DFT results

crystal	space group	system	functional	volume [Å³ per atom]	expt.
ZrGeO4	Cmmm, #65	(010) biaxial strain, ε = +1.6%	rigid-ion Morse (force field)	11.4	unstrained ZrGeO4 (I41/a): volume = 10.41 Å³/atom (diffraction)
SnSTe	I212121, #24	-	r²SCAN	35.3	-
intermetallic AgInSn	P2/m, #10	-	HSE	23.4	-
hafnium oxide (HfO2)	Pca21, #29	-1.5% [001] uniaxial strain	r²SCAN	10.9	unstrained HfO2 (P21/c): volume = 11.53 Å³/atom (diffraction)
ordered Cd0.75Zn0.25O	P-43m, #215	-	HSE	15.1	-
Mo6IrCu	Pm-3	-	GGA-PBEsol	14.7	-
half-Heusler MgPtSb	-	-	GGA-PBEsol	20.6	-
potassium indium oxide (KInO2)	R3m, #160	-	r²SCAN	14.6	-